rock-salt HfN [Fm-3m] / DFT-LDA / compression modulus: 309 GPa [lab value: bulk modulus 260 GPa]
scotlandite (PbSO$_3$), ε_[001] = +2%, uniaxial / DFT (PBEsol) / total energy per atom referenced to zero strain: 0.882 meV/atom / tension-positive uniaxial stress: 1.070 GPa
Co [Fd$\bar{3}$m, No. 227] / DFT (r2SCAN) / compression modulus: 205 GPa [lab value: Co (P63/mmc): bulk modulus 182 GPa]
CaIrO3-type Ga$_2$O$_3$ / HSE06@PBE / calculated electronic band gap: 3.06 eV [lab value: Ga2O3 (β, monoclinic): band gap 4.8 eV (approximate)]